First-principles data

formula, symmetry, system, theory, remark, result, experiment
P2RbSb, Fd-3m, -, GGA-PBEsol, -, density of states within about 0.2 eV of the Fermi level 0.866 states/eV per atom, -
cinnabar (HgS), P3221, (0001) plane strained biaxially by -1%, PBE+D3(BJ), without LO-TO splitting, highest zone-center phonon 320 cm-1, unstrained HgS (P3121): highest zone-centre phonon 342 cm⁻¹ (Raman and infrared spectroscopy)
O6RuSr2Zr, I4/m, +3.6% strain applied along the [100] axis, SCAN, -, magnetic moment 0.2 μB/atom, -
Ge2HfN4, Cc, (100) plane strained biaxially by +1%, SevenNet-0 (machine-learned potential), -, volume 12 Å³/atom, -
Na2O3Si, Cmc21, (010) plane strained biaxially by -1.2%, GLLB-SC, -, electron effective mass 0.54 m_e, -
GaTe2Tl, -, "two-dimensional (2D) nanosheet, +1.5% in-plane uniaxial strain perpendicular to the shortest lattice vector, other dimensions fixed", revPBE, doubtful, electron affinity 4.0 eV, -
CuCo2O4, R3m, "+3% uniaxial strain along [0001], other dimensions held", MACE-MPA-0 (machine-learned potential), -, "energy relative to the unstrained cell 6.516 meV/atom; uniaxial stress, positive in tension 6.900 GPa", -
ordered Ta0.5Nb0.5N, C2, "uniaxially strained by -3.6% along [100], zero transverse strain", GGA-PBE, -, "hole mass (harmonic mean over directions) 0.758 m_e; energy relative to the unstrained cell 33.33 meV/atom; uniaxial stress, positive in tension -27.79 GPa", -
C2N3TaTi4, R3m, -, PET-MAD-S 1.6 (machine-learned potential), -, formation energy -1.5 eV/atom, -
antiperovskite Li3OBr, Pm-3m, -, SevenNet-0 (machine-learned potential), -, lowest optical phonon at the zone centre (negative if imaginary) 156.7 cm⁻¹, -
Br5Ge2K, I4/mcm, -, r²SCAN, doubtful, electron effective mass 0.37 m_e, -
Co3Mn4O12Sr, Im-3, -, PBE+U, -, largest spin moment on one atom 3.770 μB, -